Q: What does TPSS give for ZrGeO4 in Cmmm?
A: The V/N is 11 Å^3/atom.
In experiments on ZrGeO4 (I41/a), the volume is 10.41 Å³/atom (diffraction).

Q: What does EAM (force field) give for D022 TaPd3 in I4/mmm (+3.6% uniaxial strain along [100], other dimensions held)?
A: The min. optical phonon freq. at Γ (imag. as negative) is 87.52 cm⁻¹.

Q: What does GGA-PBEsol give for Pb3Zn3Se5Te in P3m1?
A: The average electron effective mass is 0.74 m_0.

Q: What does HSE06+D3(BJ) give for ordered In0.5Ga0.5S0.5Se0.5 in R3m, no. 160 (-1% biaxial strain in the (0001) plane)?
A: The calculated electronic band gap is 1.7 eV.

Q: What does rev-vdW-DF2 give for Ti5WGa2 in I4/mmm, no. 139?
A: The V/N is 16 Å^3/atom.

Task: estimate the GW (G0W0 from r2SCAN) result for MgGa2SiN4 in I-42m (at 6 GPa).
Answer: calculated electronic band gap 4.8 eV

Task: estimate the PET-OMat-S (machine-learned potential) result for Hf2WIn in P4/mmm, no. 123.
Answer: min. optical phonon freq. at Γ (imag. as negative) 90.58 cm⁻¹

Task: estimate the HISS result for PRhF6 in R-3, no. 148.
Answer: net magnetic moment μ 0.2 μB/atom